r2SCAN, at 300 K with vibrations run on zinc-blende BeO finished: volume at 300 K with vibrations by r2SCAN = 6.95 Å³ per atom [experiment: BeO (P63mc): volume = 6.90 Å³/atom (diffraction)]
r2SCAN, at 300 K with vibrations run on Mg3Ta6O11 (space group P-3m1) finished: volume at 300 K with vibrations by r2SCAN = 11.91 Å³ per atom
r2SCAN, at 300 K with vibrations run on MnP-type CoAs finished: volume at 300 K with vibrations by r2SCAN = 13.37 Å³ per atom [experiment: volume = 13.52 Å³/atom (diffraction)]
r2SCAN, at 300 K with vibrations run on Ta3V3C (space group Fd-3m) finished: volume at 300 K with vibrations by r2SCAN = 14.32 Å³ per atom
r2SCAN, at 300 K with vibrations run on TbB12 (space group Fm-3m) finished: volume at 300 K with vibrations by r2SCAN = 8.21 Å³ per atom
r2SCAN+rVV10, at 300 K with vibrations run on Cu4Mn13Al11Te32 (space group P-4) finished: volume at 300 K with vibrations by r2SCAN = 30.22 Å³ per atom
r2SCAN+rVV10, at 300 K with vibrations run on Li2C2 (space group Immm) finished: volume at 300 K with vibrations by r2SCAN = 11.96 Å³ per atom [experiment: volume = 11.99 Å³/atom (diffraction)]
r2SCAN, at 300 K with vibrations run on BaSrLa4Be2O10 (space group P21) finished: volume at 300 K with vibrations by r2SCAN = 13.85 Å³ per atom